1. orthorhombic vanadium monoxide [No. 59]: r2SCAN+U mean atomic volume 10.0 Å³/atom [experimental value: VO (Fm-3m): volume = 8.74 Å³/atom (diffraction)]